Simulation summary

1. NiPt2W in I-4m2, No. 119: r2SCAN+SOC volume 14 Å³ per atom
2. F6K2LuNa in I4/m, No. 87: SG4 volume 16 Å³ per atom
3. Al2O4Sr in C2, No. 5, under biaxial strain of +0.75% in the (010) plane: PBEsol volume 14 Å³ per atom [measured: unstrained Al2O4Sr (P21): volume 13.71 Å³/atom (diffraction)]
4. Ga2At3 in I41/amd, +0.75% biaxial strain in the (110) plane: r2SCAN volume 38 Å³ per atom